First-principles data

When Ta2Pt3S8 in Pbam, orthorhombic is calculated with DFT-r2SCAN, the rms vibrational amplitude of platinum along a single axis at T = 298 K is 0.085 angstrom, the rms vibrational amplitude of tantalum along a single axis at T = 298 K is 0.078 angstrom and the rms vibrational amplitude of sulfur along a single axis at T = 298 K is 0.089 angstrom.
When K3NbO(HF2)F5 in C2/c is calculated with DFT-r2SCAN (remark: has imaginary modes; without LO-TO splitting), the highest phonon wavenumber at q = 0 (without LO–TO splitting) is 1562 1/cm.
We ran DFT-r2SCAN on NbPd6Zn in P4/mmm, tetragonal and found that its a-axis resistivity at 300 K is 14 μΩ·cm and its electrical resistivity along the c axis at 300 K is 35 μΩ·cm.
We ran r²SCAN and r²SCAN+rVV10 on Ca2Bi10O17 in P1, triclinic (remark: signs depend on the cell's orientation) and found that its ionic contribution to the Pockels coefficient r11 is 2.52 pm/V, its ionic contribution to the Pockels coefficient r32 is -1.98 pm/V, its ionic contribution to the Pockels coefficient r52 is -1.83 pm/V, its ionic contribution to the Pockels coefficient r62 is 1.13 pm/V, its ionic contribution to the Pockels coefficient r31 is 0.76 pm/V and its ionic contribution to the Pockels coefficient r63 is -0.80 pm/V.
When holes in Li4SrP2 in R-3m, rhombohedral is calculated with r²SCAN + spin-orbit coupling, the Seebeck coefficient at 600 K and a carrier concentration of 1e+18 cm⁻³ is 615 uV/K, the Seebeck coefficient at 600 K and a carrier concentration of 1e+19 cm⁻³ is 418 uV/K, the Seebeck coefficient at 600 K and a carrier concentration of 1e+20 cm⁻³ is 226 uV/K and the Seebeck coefficient at 600 K and a carrier concentration of 1e+21 cm⁻³ is 74 uV/K.
When KLaO2 in R-3m, rhombohedral is calculated with DFT-r2SCAN, the average on-site IFC (K) is 41 N/m, the average on-site IFC (La) is 193 N/m and the average on-site IFC (O) is 91 N/m.
When BaSb2F12 (barium hexafluoroantimonate) in P-1, triclinic is calculated with r²SCAN+rVV10, the powder SHG coefficient is 0.00 pm/V and the maximum SHG coefficient d for parallel pump and harmonic polarizations is 0.00 pm/V.
In experiments on CaTa2O6 (Pnma), the volume is 12.41 Å³/atom (diffraction). When CaTa2O6 in C2/m is calculated with DFT-r2SCAN, the average volume per atom is 13.8 Å^3/atom.
When Sr2CoSbO6 in C2/m, monoclinic is calculated with r²SCAN+U and HSE06, the ν of the strongest IR band is 254 1/cm, the infrared intensity IIR of the strongest IR-active phonon is 1959 km/mol, the IR intensity summed over all modes is 9968 km/mol and the highest LO frequency of the IR-active modes is 778 1/cm.
When Na3AuO2 in P4_2/mnm, tetragonal is calculated with DFT-r2SCAN (remark: without LO-TO splitting), the highest phonon wavenumber at q = 0 (without LO–TO splitting) is 609 1/cm.
When CuNiInF6 in P-31c, trigonal (for T = 300 K) is calculated with r²SCAN+U, the grain-interior phonon thermal conductivity parallel to a at 100 nm grain size is 1.3 W m-1 K-1, the κL along b in a single 100 nm grain is 1.3 W m-1 K-1 and the κL along c in a single 100 nm grain is 0.84 W m-1 K-1.
When La3BO3N2 in Pnma, orthorhombic (for T = 300 K) is calculated with DFT-r2SCAN, the κ_lat is 2.9 W m-1 K-1, the phonon thermal conductivity of the isotopically pure crystal is 2.9 W m-1 K-1, the lattice thermal conductivity κL for 100 nm grains is 2.4 W m-1 K-1, the phononic thermal diffusivity is 1.3 mm²/s, the isochoric heat capacity per unit volume is 2.20 MJ/(m³ K) and the heat-capacity-weighted anharmonic linewidth (% of frequency) is 2.6.
We ran DFT-r2SCAN on LaPt2B in P6_222, hexagonal and found that its electron-phonon resistivity at 300 K is 49.0 μΩ·cm.
We ran r²SCAN+U and HSE06 on BaFeTeO6 in P312, trigonal and found that its ν of the strongest IR band is 464 1/cm, its infrared intensity IIR of the strongest IR-active phonon is 3308 km/mol, its IR intensity summed over all modes is 6468 km/mol and its highest LO frequency of the IR-active modes is 697 1/cm.
When holes in Ca2Ir2Si in C2/c, monoclinic is calculated with HSE06 + spin-orbit coupling, the Seebeck coefficient at 900 K and a carrier concentration of 1e+18 cm⁻³ is -10 uV/K, the Seebeck coefficient at 900 K and a carrier concentration of 1e+19 cm⁻³ is -10 uV/K, the Seebeck coefficient at 900 K and a carrier concentration of 1e+20 cm⁻³ is -10 uV/K and the Seebeck coefficient at 900 K and a carrier concentration of 1e+21 cm⁻³ is -8 uV/K.
When Ag2SnGeS4 in Pmn21 is calculated with DFT-r2SCAN, the root mean square displacement (RMSD) of sulfur atoms along a single axis at 0 K is 5.6 pm, the root mean square displacement (RMSD) of sulfur atoms along a single axis at 300 K is 12.5 pm, the root mean square displacement (RMSD) of germanium atoms along a single axis at 0 K is 4.3 pm, the root mean square displacement (RMSD) of germanium atoms along a single axis at 300 K is 10.8 pm, the root mean square displacement (RMSD) of silver atoms along a single axis at 0 K is 5.6 pm and the root mean square displacement (RMSD) of silver atoms along a single axis at 300 K is 17.5 pm.